Computed values

We ran PBE0-D3(BJ) on the gas-phase reaction WCl5(thf) → WCl5 + THF (thf: tetrahydrofuran) (remark: this method missed its lab check; spin-orbit coupling is treated only roughly) and found that its DH_298 (bond dissociation enthalpy) is 92.9 kJ/mol and its entropy of reaction at 298 K and 1 bar is 178 J/(mol K).

We ran HSE06 on N substituting for O in HfZrO$_4$ (HZO) (Cmmm, No. 65) (site 4g, first coordination shell of 1 Hf and 2 Zr, d$_{avg}$ = 2.10 Å) (remark: not checked against measurements) and found that its zero-phonon transition energy for electron capture by the q = 0 defect is 3.46 eV, its Franck–Condon relaxation energy on electron trapping by the 0 charge state is 1.33 eV, its mean energy of the phonons coupled to electron capture by a center of charge 0 is 54 meV, its lower-bound estimate of the Huang–Rhys parameter S for electron trapping in charge state 0 is 24.7, its classical electron capture barrier for charge state 0 is 0.85 eV and its PL band maximum ħω_max for radiative capture of a CBM electron in charge state 0 is 2.13 eV.

We ran r2SCAN on one impact of a neutral 4 eV Xe atom on bare Pt(111) slab (incidence angle 45° from the surface normal, impact parameters 1.84 and 1.91 Å to two top-layer Pt atoms, slab at 0 K, at peak force on the projectile) (remark: not checked against measurements; one trajectory, not a mean) and found that its potential energy with respect to the substrate at rest and the projectile at infinite separation is 1.42 eV.

We ran rev-vdW-DF2 on SiH$_2$Cl(a) → SiHCl(a) + H(a) on the Si-terminated (111) face of CoSi$_2$ (remark: not checked against measurements) and found that its ΔE of reaction with adsorbates at infinite separation is -0.31 eV.

When bis(cyclopentadienyl)ruthenium adsorbed on a full inhibitor layer of pyridine (bound by pyridine → C5H4N* + ½ H2; 4.7 per nm²) on bare copper(111) (simulation cell cross-section 1.48 nm²) is calculated with r²SCAN+rVV10 (remark: not checked against measurements), the E$_{ads}$ of the molecule (negative = bound) is -0.61 eV.

When the reaction C2H4* → 2 CH2* on Si-terminated C49-TiSi2(021) (axes a < c < b) is calculated with rev-vdW-DF2 (remark: this method missed its lab check), the reaction barrier measured from the adsorbed reactant is 0.77 eV and the TS energy vs. gas-phase reactant is -0.41 eV.

When the reaction Hf(NO3)4 → Hf(NO3)3* + NO3* on monoclinic ZrO$_2$($\bar{1}$11), hydroxylated (4.5 bridging OH per nm²) (simulation cell cross-section 1.33 nm²) is calculated with ωB97M-V//r²SCAN+rVV10 (remark: r2SCAN+rVV10 missed its lab check on barriers; a higher saddle may lie on the way), the energy of the transition state with respect to the separated reactants is -3.07 eV.

When the (10$\bar{1}$0) IDB* in GaN (gallium nitride) (P6$_3$mc, No. 186) (stretched by 3% perpendicular to the plane, with the work term for that constant stress included, periodic images 32 Å apart) is calculated with HSE06 on r²SCAN geometries (remark: not checked against measurements), the theoretical reference band gap, defect-free bulk is 2.940 eV.

When InGaZnO4 (R3m) with Hf on 25% of the Ga sites (3.1×10²¹ cm⁻³) (crystal with Ga and Zn in separate layers, periodic array of neutral dopants, at the undoped r2SCAN lattice, no spin-orbit coupling) is calculated with r2SCAN (remark: the same calculation in HSE06 missed its lab check), the theoretical energy gap change of the dopant-free host with an equal number of excess electrons in a homogeneous neutralizing background is -0.003 eV, the blue shift of the absorption edge of the undoped host at the same electron concentration in jellium is 1.999 eV, the optical effective mass for the same electron doping modelled by a uniform neutralising background instead of dopants is 0.656 m0 and the unscreened plasma frequency of the undoped host with the same number of electrons in a jellium background is 2.54 eV.

We ran RPBE on r²SCAN geometries on Al$_3$Sc (scandium trialuminide) (Pm$\bar{3}$m, No. 221) and found that its ΔH$_f$ is -0.44 eV/atom. Experiment gives it a formation enthalpy of -174 kJ/mol, or -0.451 eV/atom (L12 ordered cubic, 300 K).

We ran binary-encounter-Bethe (BEB) theory on Hartree-Fock orbitals with an ωB97M-V threshold on gaseous Rh(NO) (name: nitrosylrhodium) (remark: not checked against measurements; its ionization threshold is unsure; Hartree-Fock's electronic state may differ from DFT's) and found that its Maxwellian electron-impact ionization rate coefficient at T$_e$ = 2 eV is 5.4e-16 m³/s, its Maxwellian electron-impact ionization rate coefficient at T$_e$ = 3 eV is 3.3e-15 m³/s, its Maxwellian electron-impact ionization rate coefficient at T$_e$ = 5 eV is 1.7e-14 m³/s and its Maxwellian electron-impact ionization rate coefficient at T$_e$ = 10 eV is 7.2e-14 m³/s.

When the reaction (Cp)* → CHCHCHCHCH* on N/Ti-terminated TiN(100) is calculated with optB88-vdW//rev-vdW-DF2 (remark: not checked against measurements), the ΔE of reaction with adsorbates at infinite separation is 2.08 eV.

When Si on Rh's site paired with one Rh vacancy in RhSi (Pnma) is calculated with RPBE + transition-state theory with r²SCAN vibrations (remark: the same calculation in r2SCAN missed its lab check on diffusion in compounds; a lower path may exist), the log10 of the defect diffusion coefficient along the c axis in cm²/s at 300 °C is -23.8.

We ran DD-RSH-CAM on Be substituting for B in h-boron nitride (P6$_3$/mmc, No. 194) (remark: a lower state may be missing; this method missed its lab check on levels) and found that its zero-phonon transition energy for electron capture by the q = 0 defect is 5.24 eV, its Franck–Condon relaxation energy on electron trapping by the 0 charge state is 0.51 eV, its mean energy of the phonons coupled to electron capture by a center of charge 0 is 163 meV, its lower-bound estimate of the Huang–Rhys parameter S for electron trapping in charge state 0 is 3.1, its classical electron capture barrier for charge state 0 is 11.01 eV and its PL band maximum ħω_max for radiative capture of a CBM electron in charge state 0 is 4.73 eV.

When the gas-phase dissociation MgMe(OH)⁻ → Mg(OH)⁻ + CH3 is calculated with ωB97M-V//ωB97X-D3(BJ) (remark: not checked against measurements), the dissociation energy at 0 K is 1.71 eV.

When a C atom (bonded to 2 H, C and Ga, and to Hf of the surface) of intact adsorbed GaEt3 on hydroxyl-covered monoclinic HfO$_2$($\bar{1}$11) with OH densities of 2.3 nm⁻² (terminal) and 2.3 nm⁻² (bridging) (surface coverage 0.76 nm⁻²) is calculated with r²SCAN ΔSCF on r²SCAN+rVV10 geometries (remark: its lab check passed, but had no case like this), the C 1s core-level binding energy (CLBE, from the surface's pre-adsorption vacuum level, aligned to one measured peak) is 288.29 eV.

When an Al–vacancy defect pair (Al$_{Ga}$–V$_{Zn}$) in InGaZnO$_4$ (IGZO) (P2/m, No. 10) (Ga and Zn ordered in rows, charge -1, spin 1/2, about C1 symmetry, nucleus: Zn with 4 O at 1.97 to 1.99 Å, 1.99 Å from the atom with the most spin) is calculated with DD-PBE0 on HSE06 geometries (remark: this charge is never the stable one), the eQV_zz/h (⁶⁷Zn) is 10.7 MHz and the atomic spin population (Voronoi partitioning) is 0.002 electrons.

When SiH3Cl adsorbed on Si-terminated ZrSi2(021) (axes c < a < b) is calculated with detailed balance with unit sticking on optB88-vdW//rev-vdW-DF2 (remark: the same calculation in rev-vdW-DF2 missed its lab check on binding energies), the log₁₀ of the desorption rate coefficient in s⁻¹ at 200 °C is 10.8, the log₁₀ of the desorption rate coefficient in s⁻¹ at 300 °C is 11.6 and the log₁₀ of the desorption rate coefficient in s⁻¹ at 400 °C is 12.1.

We ran r²SCAN on r²SCAN+rVV10 geometries on a Si atom (bonded to 3 C and Cl) of intact adsorbed SiMe3Cl on clean MgO(100) (surface coverage 0.71 nm⁻²) (remark: at best metastable, as a reacted form is lower) and found that its ground-state Bader charge of Si is 2.81 e, its Bader charge of Si with the core hole (hole charge included) is 1.88 e and its adsorbate Bader electron gain in the core-hole state (overstates charge transfer) is 0.09.

When the Sn(SH)$_2$⁺ + SH⁻ channel in the electron-impact ion-pair dissociation of gas-phase Sn(SH)$_3$ is calculated with PBE0-D3(BJ)//ωB97X-D3(BJ) (remark: not checked against measurements), the reaction threshold energy from thermochemistry at 0 K is 7.87 eV.

We ran RPBE//r²SCAN+rVV10 on the reaction H* + H* → H2(g) (recombinative desorption) at the two atoms of one dimer (Si-H and Si-H) on hydrogen-covered silicon (001)-2×1 surface with a single subsurface tin atom immediately under the reacting site (periodic surface cell, 2.36 nm²) (remark: not checked against measurements) and found that its reaction energy ΔE$_r$ to the isolated products is 1.74 eV, its energy of reaction to the adsorbed products (desorption not included) is 1.76 eV and its E$_{des}$ of the gaseous product is -0.01 eV.

When Sn substituting for Si in β-silicon nitride (charge -1, spin 1/2, about Cs symmetry, nucleus: Sn with 4 N at 2.03 to 2.11 Å, part of the defect and with the most spin) is calculated with DD-PBE0 on HSE06 geometries (remark: this charge is never the stable one; the isotropic part lacks core polarization), the ¹¹⁹Sn isotropic hyperfine parameter is -11395 MHz and the anisotropic part (A∥ − a)/2 of the ¹¹⁹Sn hyperfine interaction is -201 MHz.

When Ag substituting for C in Ta$_2$C (tantalum hemicarbide) (P$\bar{3}$m1, No. 164) is calculated with RPBE on r²SCAN geometries (remark: not checked against measurements), the Ag impurity formation energy, referenced to bulk Ag and diamond is 8.82 eV.

We ran r²SCAN + harmonic transition-state theory on V_O defect in the interface region of Al$_2$O$_3$ on Si(001) (0.2 Å into the amorphous Al2O3 from interface 1, the upper (001) face of Si against Al2O3, total charge +1, reaction: H in the O vacancy → the vacancy + H on a nearby anion) (remark: one path at one site in one model; more than one step, with one saddle converged; only H's modes are counted; no tunnelling; not checked against measurements) and found that its KIE (k$_H$/k$_D$) of the forward reaction at 125 °C is 2.4, its KIE (k$_H$/k$_D$) of the forward reaction at 400 °C is 1.8, its k$_r$,H/k$_r$,D at 125 °C is 5.9 and its k$_r$,H/k$_r$,D at 400 °C is 2.9.